Computed values

Calculations on a neutral vacant germanium site (3-fold site) in Ge3C2S2 in P3 (simulation box of 28 atoms) with DFT-PBEsol (remark: doubtful: the cells may differ in a second way, such as a distortion that only some of them made, so their differences needn't come from the stated change) yield a largest shift of a host atom of 1.353 Å.

Calculations on a (110)-oriented surface of BeCoNiGe in F-43m (film thickness 7.7 Å) with DFT-PBEsol yield a work function of 4.97 eV.

Calculations on magnesium replacing gallium (site 1 of 2) in InGa2N3 in P63mc (site fraction 1/12) with PET-OMat-S (machine-learned potential) yield a substitution energy of 0.12 eV.

With r2SCAN+D3(BJ), we obtain for hafnium replacing titanium in TiMoS4 in P-6m2 (site fraction 1/4) a density of states within about 0.4 eV of the Fermi level of 0.159 states/eV per atom.

With DFT-PBEsol, we obtain for a (11-20)-oriented surface of CoRu in R-3m (film thickness 9.0 Å) (remark: doubtful) a magnetic moment of 0.69 μB/atom.

With HSE03, we obtain for SrAuAs in Cmcm (+3% biaxial strain in the (10-10) plane, indexed on the ordered cell) (remark: doubtful: the step to a band edge, which was taken from another method's bands, may not hold here) a theoretical gap between filled and empty levels of 0.000 eV.

With PBE+D3(BJ), we obtain for a two-dimensional (2D) nanosheet of Bi2Te2Se in R-3m (2-layer stack) an electron effective mass of 0.08 m_e.

With DFT-PBE, we obtain for a (010)-oriented surface of ZrTiS4 in P21/m (film thickness 5.6 Å) a mean distance to the nearest neighbour of 2.349 Å, a distance between the film's outermost nuclei of 6.493 Å and a shortest distance between two atoms of 2.214 Å.

With PET-MAD-S 1.6 (machine-learned potential), we obtain for Hf3Ti in Imm2 a formation energy of 0.03 eV/atom.

With EAM (force field), we obtain for MoFeAl6 in C2/m (remark: doubtful: it relaxed to a cell whose proportions differ from the given one's by over 8%) a volume of 16.3 Å³/atom.

Calculations on NiPO3 in C2/m with rev-vdW-DF2 (remark: not the ground state; doubtful) yield an electron effective mass of 2.66 m_e.

With DFT (r2SCAN), we obtain for AgMgZn in Cmcm a density of states within about 0.4 eV of the Fermi level of 0.266 states/eV per atom and a highest zone-centre vibration of the computed cell of 354.0 cm⁻¹.

With DFT (r2SCAN), we obtain for the (110) surface of zircon-type LuPO4 in I41/amd (9.6 Å film) an ionization potential of 7.83 eV.

Calculations on a two-dimensional (2D) nanosheet of CuSnO2 in P4mm (layer count 1) with rev-vdW-DF2 yield a cleavage energy of 0.25 J/m2.

Calculations on a (10-10)-oriented film of LiAuSn (thickness ~8 Å, Sb replacing the outermost Sn atoms) with DFT-PBE (remark: doubtful) yield a work function of 4.43 eV.

With DFT (r2SCAN), we obtain for substitutional hafnium in tantalum in Im-3m (dopant: Hf, 3.12%) a lattice constant a of 3.315 Å, a mean distance from the doped site to its 8 nearest neighbours of 2.918 Å and a change in volume per atom of 0.629 %.

With DFT-PBEsol, we obtain for a neutral In-on-Ga antisite in InGaO3 in R3c (40-atom cell, from the pure elements) a formation energy of 1.02 eV.

Calculations on TlTiPSe5 in C2/m with DFT-PBE yield a theoretical band gap of 0.89 eV.

With RPBE, we obtain for a (010)-oriented surface of distrontium silicide in Pnma (film thickness 5.1 Å) (remark: doubtful: it includes the strain energy of another functional's geometry) a surface energy of 0.53 J/m2.

With PBE0+D3(BJ), we obtain for a sheet of HfZrS4 in P2/m (1 layer) an ionization potential of 7.35 eV.

With DFT-PBEsol, we obtain for magnesium replacing lithium (site 4 of 4) in Li4ZrTiO6 in C2 (dopant: Mg, 25%) a theoretical widest gap near the Fermi level of 3.336 eV and a theoretical gap between filled and empty levels of 0.000 eV.

Calculations on aluminum replacing tin in Cd2SnS2Se in I4mm (site fraction 1/5) with DFT-PBEsol yield a lattice constant a of 3.915 Å, a lattice constant c of 16.80 Å, a mean distance from the doped site to its 6 nearest neighbours of 2.505 Å and a change in volume per atom of -1.589 %.

With DFT-PBE, we obtain for YAgF4 in R-3m a theoretical smallest direct gap of 2.432 eV.

With HSE03, we obtain for antimony replacing palladium in potassium tetrabromopalladate(II) in P4/mmm (dopant: Sb, 12.5%) a theoretical gap between filled and empty levels of 1.107 eV, a net spin moment of the cell of 1 μB and a largest spin moment on one atom of 0.606 μB.

Calculations on tungsten replacing tantalum (site 1 of 2) in Ta4NbC5 in R-3m (dopant: W, 8.33%) with DFT (LDA) yield a density of states within about 0.4 eV of the Fermi level of 0.334 states/eV per atom.

With WC, we obtain for Nb2Cd3Sb2P2 in Cmm2 (remark: doubtful: it includes the strain energy of another functional's geometry) a formation energy of 0.11 eV/atom.

Calculations on GaAlO3 in Cm with hybrid DFT (HSE06) yield a theoretical band gap of 5.04 eV. In the lab, GaAlO3 (alloy, R-3c) shows a band gap of 6.45 eV (film, XPS energy-loss onset).

Calculations on a (11-20)-oriented surface of Hg2Zn3S5 in R3m (film thickness 7.8 Å) with rev-vdW-DF2 yield an electron affinity of 4.51 eV.

Calculations on a (001)-oriented film of SnGeO4 (film thickness ca. 8 Å, Miller indices {101} referred to the underlying tetragonal lattice) with DFT-PBE yield an electron affinity of 6.25 eV.

Calculations on a neutral vacant nitrogen site (site 1 of 2) in beta-silicon nitride in P63/m (Si-rich limit, 28-atom supercell) with PET-OMat-S (machine-learned potential) yield a formation energy of 2.90 eV.

With DFT-PBEsol, we obtain for a (010)-oriented surface of Zn3S2Se in Imm2 (film thickness 5.8 Å) an ionization potential of 5.69 eV.

With DFT-PBEsol, we obtain for a (010)-oriented surface of MgZn2S3 in Cc (film thickness 5.7 Å) an electron affinity of 2.78 eV.